| Compound | Symmetry | Case | Theory | Remark | Result | lab value |
|---|---|---|---|---|---|---|
| HfPtSi | Pnma | biaxially strained by +0.5% in the (001) plane | HSEsol | - | calculated energy gap 0.00 eV | - |
| Ge₃C | P-4m2 | - | GGA-PBEsol | - | ΔHf 0.49 eV per atom | - |
| Hf3Nb3C2N4 | Cm | - | r²SCAN | - | N(E) within ~0.4 eV of EF 0.323 states/eV per atom; configurational energy relative to the ordered C2/m structure containing 50% unlike pairs -5.096 meV/atom | - |
| barium orthotitanate | I4/mmm | constrained to the Ba₂HfO₄ lattice | PET-MAD-S 1.6 (machine-learned potential) | - | elastic stiffness constant C44 47.54 GPa | - |
| TaV₂MoO₆ | R3 | - | GGA-PBE | doubtful | maximum local spin moment 1.895 μB | - |
| B1 strontium oxide | - | - | MACE-MPA-0 (machine-learned potential) | - | volume per atom 17.6 Å³/atom | volume = 17.18 Å³/atom (diffraction) |
| Pd4GeTi | P-6m2 | - | PBE+rVV10L | doubtful: it includes the strain energy of another functional's geometry | ΔHf -0.45 eV per atom | - |
| GeSb₂S₂Te₂ | Cm | - | HSE06 | - | calculated direct gap Eg,dir 0.264 eV | - |
| C15 TiCo2 | Fd-3m | - | PET-OMat-S (machine-learned potential) | - | lowest ω_opt(Γ) (< 0 if imaginary) 52.02 cm⁻¹ | - |
| In2CTe | R-3m | at 1.5 GPa | RPBE | - | N(E) within ~0.2 eV of EF 0.320 states/eV per atom; mean Fermi velocity ⟨vF⟩ 8.186 10⁵ m/s | - |
| Ti4AlSiC2 | Pm | at 20 GPa | r²SCAN | - | N(E) within ~0.2 eV of EF 0.347 states/eV per atom | - |
| ordered MoSe₁.₅Te₀.₅ | Imm2 | - | r2SCAN+D3(BJ) | - | harmonic mean of the directional hole effective masses 1.094 m_0 | - |
| Cu2InAlO4 | P-3m1 | - | GGA-PBEsol | doubtful | mean clamped-ion dielectric constant 5.554 | - |
| NiAg | P-6m2 | - | GGA-PBEsol | doubtful | N(E) within ~0.2 eV of EF 1.087 states/eV per atom; spin polarization ratio near the Fermi energy -47.39 % | - |
| spinel LiCr₂O₄ | - | constrained to the LiMo₂O₄ lattice | LDA | - | net spin moment 0.71 Bohr magnetons per atom | - |
| NaGdSSe | R3m | biaxially strained by -3% in the (0001) plane | MACE-MPA-0 (machine-learned potential) | - | volume per atom 24.1 Å³/atom | - |